| formula | symmetry | system | measured | method | remark | result |
|---|---|---|---|---|---|---|
| WSTe | P-3m1, trigonal | ordering with P-3m1 symmetry, 10% of pairs unlike | - | PBE+D3(BJ) | - | unit-cell parameter a 3.321 Å; c-axis lattice parameter 12.98 Å; mass density 9.202 g cm⁻³; average nearest-neighbor distance ⟨dNN⟩ 2.523 Å |
| L10 CuNi | - | -1% uniaxial deformation along [110] | - | GGA-PBEsol | - | mean magnitude of the group velocity on the Fermi surface 2.859 10⁵ m/s; E_strain 0.304 meV atom⁻¹; uniaxial tensile stress (negative in compression) -0.971 GPa |
| Mo2W | P-3m1, trigonal | +2.4% uniaxial deformation along [0001] | - | GGA-PBEsol | - | volume 15.6 Å³/atom |
| Ga2TeSe | R3m | -1.5% biaxial strain in the (0001) plane, other dimensions held | - | MACE-MPA-0+D3(BJ) (machine-learned potential) | without LO-TO splitting | highest phonon wavenumber at q = 0 (without LO–TO splitting) 273 1/cm |
| hexagonal NbB2 | - | +1% uniaxial deformation along [0001] | - | GGA-PBEsol | - | mean transverse normal strain -0.249 % |
| cubic PbCsBr3 | - | +1.6% uniaxial deformation along [111], cell otherwise fixed | - | GGA-PBE | - | average electron effective mass 0.23 m0 |
| Mo3Hf2N5 | I4/mmm, tetragonal | - | - | GGA-PBE | - | E_f -0.80 eV/atom |
| rock-salt NaF | Fm-3m | - | highest zone-centre phonon = 250.5 cm⁻¹ | MACE-MPA-0 (machine-learned potential) | without LO-TO splitting | highest phonon wavenumber at q = 0 (without LO–TO splitting) 204 1/cm |
| Al2Co3Ti | P-3m1, trigonal | - | - | GGA-PBE | doubtful: it includes the strain energy of another functional's geometry | E_f -0.56 eV/atom |
| MgSn2ZnO4 | P4mm | - | - | PBE+D3(BJ) | - | average electron effective mass 0.38 m0 |
| SnHfO4 | Pnc2, orthorhombic | - | - | PBE0@PBE | - | computed Eg 5.20 eV |
| NiPtGe2 | Pmc21, orthorhombic | -1.6% (001) biaxial strain | - | PET-OMat-S (machine-learned potential) | - | E_strain 3.118 meV atom⁻¹; mean in-plane normal stress in the tension-positive convention -2.059 GPa |
| Cr4S3Se3 | R3 | +1.6% uniaxial strain along [0001], other dimensions held | - | SevenNet-l3i5 (machine-learned potential) | - | E_strain 1.027 meV atom⁻¹; uniaxial tensile stress (negative in compression) 1.125 GPa |
| V2ScK2CsO8 | P-3m1, trigonal | -3% uniaxial deformation along [11-20], cell otherwise fixed | - | GGA-PBE | - | average nearest-neighbor distance ⟨dNN⟩ 1.990 Å; distance from cesium to the closest atom in its first coordination shell 3.174 Å; largest Cs–ligand distance in the first coordination shell 3.412 Å |
| TaYO4 | P21/c, monoclinic | - | TaYO4 (P2/c): volume = 12.21 Å³/atom (diffraction) | GGA-PBEsol | - | volume 13.0 Å³/atom |
| VCrCl6 | - | sheet, -1% uniaxial strain in its plane, at right angles to a shortest lattice vector | - | r2SCAN meta-GGA | - | VBM depth below vacuum 6.59 eV |
| cubic perovskite SnPbO3 | Pm-3m, cubic | - | SnPbO3 (Fd-3m): band gap = 2.8 eV (powder, UV-vis diffuse reflectance) | GW (G₀W₀@PBE) | - | computed direct gap Eg,dir 3.774 eV |
| MnI2 | C2/m | +3.6% uniaxial strain along [010] | unstrained MnI2 (hexagonal, P-3m1): ordered moment = 4.6 μB (for Mn, neutron diffraction) | DFT-LDA | - | maximum local spin moment 4.178 μ_B; E_strain 5.846 meV atom⁻¹; uniaxial tensile stress (negative in compression) 1.631 GPa |
| MgGeSi2P4 | I-4, tetragonal | - | - | GGA-PBEsol | - | unit-cell parameter a 5.889 Å; c-axis lattice parameter 9.266 Å; mass density 2.863 g cm⁻³; average nearest-neighbor distance ⟨dNN⟩ 2.322 Å |
| NiAg | P3m1, trigonal | - | - | r2SCAN meta-GGA | doubtful: it includes the strain energy of another functional's geometry | E_f 0.23 eV/atom |
| SnGe | R3m | +1% biaxial strain in the (0001) plane | - | MACE-MPA-0 (machine-learned potential) | - | volume 29.8 Å³/atom |
| HfSrO3 | P4mm, tetragonal | - | - | r2SCAN+rVV10 | doubtful | volume 13.8 Å³/atom |
| ordered PtGe0.25Si0.75 | Pmc21, orthorhombic | +2% uniaxial deformation along [010] | - | r2SCAN meta-GGA | doubtful: the average over energy may be far from the value at the Fermi level itself, and can even change the other way | density of electronic states g(E) within roughly 0.4 eV on either side of the Fermi level 0.245 states/eV per atom |
| Al2Ga | C2/c, monoclinic | P = 16 GPa | - | PET-OMAD-S (machine-learned potential) | - | volume 14.2 Å³/atom |
| Ti2NbHfSi4 | Pmmm, orthorhombic | - | - | optB88-vdW | - | density of electronic states g(E) within roughly 0.2 eV on either side of the Fermi level 0.553 states/eV per atom |
| 3R-MoS2 | R3m | -0.5% biaxial strain in the (0001) plane | - | PBE+D3(BJ) | - | relative change in the (0001) interplanar spacing 0.257 % |
| HfTi2WO8 | Imm2 | - | - | r2SCAN+rVV10 | - | density of electronic states g(E) within roughly 0.4 eV on either side of the Fermi level 0.281 states/eV per atom; degree of spin polarisation around EF 73.66 %; maximum local spin moment 1.110 μ_B |
| NbTa2N3 | P-6, hexagonal | - | - | SevenNet-0 (machine-learned potential) | without LO-TO splitting | highest phonon wavenumber at q = 0 (without LO–TO splitting) 603 1/cm |
| ZrHfO4 | P-4m2 | -2% biaxial strain in the (001) plane | - | GGA-PBEsol | - | volume 10.6 Å³/atom |
| B2 FeV | - | -1.5% (001) biaxial strain | - | PET-OMat-S (machine-learned potential) | - | E_strain 2.432 meV atom⁻¹; mean in-plane normal stress in the tension-positive convention -2.302 GPa |
| TiZrSn2O6 | P4mm, tetragonal | - | - | DFT-LDA | - | E_f -2.59 eV/atom |
| TiHfSr2O6 | P4/mmm, tetragonal | - | - | MACE-MPA-0+D3(BJ) (machine-learned potential) | - | volume 13.0 Å³/atom |